Computed values

r²SCAN run on Al7Rh (P4/mmm) finished: phonon-limited in-plane resistivity ρ_ab at 300 K = 5.887 μΩ cm, c-axis electron-phonon resistivity at 300 K = 10.72 μΩ cm, λ = 0.372, electron mean free path (EMFP) at 300 K = 13.63 nm
r²SCAN run on Ir2PdZn4 (I4/mmm) finished: phonon-limited in-plane resistivity ρ_ab at 300 K = 5.550 μΩ cm, c-axis electron-phonon resistivity at 300 K = 12.04 μΩ cm, λ = 0.122, electron mean free path (EMFP) at 300 K = 33.68 nm
r²SCAN run on PtAl (P4/nmm) finished: phonon-limited in-plane resistivity ρ_ab at 300 K = 7.196 μΩ cm, c-axis electron-phonon resistivity at 300 K = 6.594 μΩ cm, λ = 0.342, electron mean free path (EMFP) at 300 K = 16.89 nm [measured: PtAl (cubic chiral B20 (FeSi type), P213): resistivity 51 μΩ cm (single crystal, 300 K, electrical transport)]
r²SCAN run on Ti5Zn (P4/mmm) finished: phonon-limited in-plane resistivity ρ_ab at 300 K = 70.61 μΩ cm, c-axis electron-phonon resistivity at 300 K = 102.3 μΩ cm, λ = 1.143, electron mean free path (EMFP) at 300 K = 1.547 nm
GGA-PBEsol run on CTi2 (P-3m1) finished: phonon-limited in-plane resistivity ρ_ab at 300 K = 17.77 μΩ cm, c-axis electron-phonon resistivity at 300 K = 38.28 μΩ cm, λ = 0.243, electron mean free path (EMFP) at 300 K = 7.247 nm
r²SCAN run on CuGa5Sc3 (P-62m) finished: phonon-limited in-plane resistivity ρ_ab at 300 K = 41.45 μΩ cm, c-axis electron-phonon resistivity at 300 K = 47.25 μΩ cm, λ = 0.490, electron mean free path (EMFP) at 300 K = 4.672 nm
GGA-PBEsol run on Ti3Ru (P4/mmm) finished: phonon-limited in-plane resistivity ρ_ab at 300 K = 30.82 μΩ cm, c-axis electron-phonon resistivity at 300 K = 47.84 μΩ cm, λ = 0.793, electron mean free path (EMFP) at 300 K = 2.729 nm
r²SCAN run on BaP2Pd2 (I4/mmm) finished: phonon-limited in-plane resistivity ρ_ab at 300 K = 55.67 μΩ cm, c-axis electron-phonon resistivity at 300 K = 180.3 μΩ cm, λ = 1.365, electron mean free path (EMFP) at 300 K = 2.028 nm
r²SCAN run on AsIn3P2 (P-3m1), uniaxial strain ε = -1% along [0001] finished: phonon-limited in-plane resistivity ρ_ab at 300 K = 43.54 μΩ cm, c-axis electron-phonon resistivity at 300 K = 42.40 μΩ cm, λ = 1.072, electron mean free path (EMFP) at 300 K = 2.912 nm
r²SCAN run on V4As2CN (P-3m1) finished: phonon-limited in-plane resistivity ρ_ab at 300 K = 67.80 μΩ cm, c-axis electron-phonon resistivity at 300 K = 52.83 μΩ cm, λ = 0.867, electron mean free path (EMFP) at 300 K = 2.042 nm
r²SCAN run on Co2NiSi2 (P3m1) finished: phonon-limited in-plane resistivity ρ_ab at 300 K = 14.16 μΩ cm, c-axis electron-phonon resistivity at 300 K = 25.66 μΩ cm, λ = 0.267, electron mean free path (EMFP) at 300 K = 6.981 nm
r²SCAN run on fcc Pt, (111) biaxial strain, ε = +2.25% finished: phonon-limited in-plane resistivity ρ_ab at 300 K = 12.16 μΩ cm, c-axis electron-phonon resistivity at 300 K = 10.09 μΩ cm, λ = 0.840, electron mean free path (EMFP) at 300 K = 4.781 nm [measured: unstrained Pt (Fm-3m): resistivity 10.5 μΩ cm (polycrystal, 293 K, handbook value), electron–phonon coupling constant 0.6 (empirical, from tunnelling, Tc and specific heat); unstrained Pt (fcc, Fm-3m): resistivity 9.83 μΩ cm (293 K)]
r²SCAN run on ordered W0.4Mo0.6C (P-6m2) finished: phonon-limited in-plane resistivity ρ_ab at 300 K = 9.215 μΩ cm, c-axis electron-phonon resistivity at 300 K = 13.28 μΩ cm, λ = 0.171, electron mean free path (EMFP) at 300 K = 22.48 nm
GGA-PBEsol run on Ga2NSc6 (Fm-3m), (001) biaxial strain, ε = +0.5% finished: phonon-limited in-plane resistivity ρ_ab at 300 K = 51.71 μΩ cm, c-axis electron-phonon resistivity at 300 K = 51.78 μΩ cm, λ = 0.281, electron mean free path (EMFP) at 300 K = 4.749 nm
r²SCAN run on MoTa4 (R-3m) finished: phonon-limited in-plane resistivity ρ_ab at 300 K = 19.09 μΩ cm, c-axis electron-phonon resistivity at 300 K = 20.42 μΩ cm, λ = 0.780, electron mean free path (EMFP) at 300 K = 4.031 nm
GGA-PBEsol run on NiIr5 (P-6m2), on the lattice of NiCu5 finished: phonon-limited in-plane resistivity ρ_ab at 300 K = 5.023 μΩ cm, c-axis electron-phonon resistivity at 300 K = 6.859 μΩ cm, λ = 0.335, electron mean free path (EMFP) at 300 K = 9.259 nm